## Ti2SiGe3 (space group Amm2), on the lattice of Mo2SiGe3
r²SCAN results
calculated band gap: 0.0 eV

## MgCd2WO6 (space group R3), at 5 GPa
GGA-PBEsol results
calculated band gap: 2.6 eV

## rutile stannic oxide
HSE results
calculated band gap: 2.9 eV
measured: band gap = 3.6 eV (tetragonal)

## baddeleyite-type NbNO (space group P21/c)
OFR2 results
calculated band gap: 1.7 eV
measured: NbNO (P21/c): band gap = 2.1 eV (film)

## TaVNbRu (space group Imma)
AM05 results
calculated band gap: 0.0 eV

## AcZn2PN4 (space group I-42m)
HISS+SOC results
calculated band gap: 3.4 eV

## TaP (space group I41md), -1.6% biaxial strain in the (001) plane
r2SCAN+SOC results
calculated band gap: 0.0 eV
measured: unstrained TaP (I41md): band gap = 0 eV (metallic, no gap)

## caesium tantalate (CsTaO3) (space group Pm-3m)
GGA-PBEsol results
calculated band gap: 1.8 eV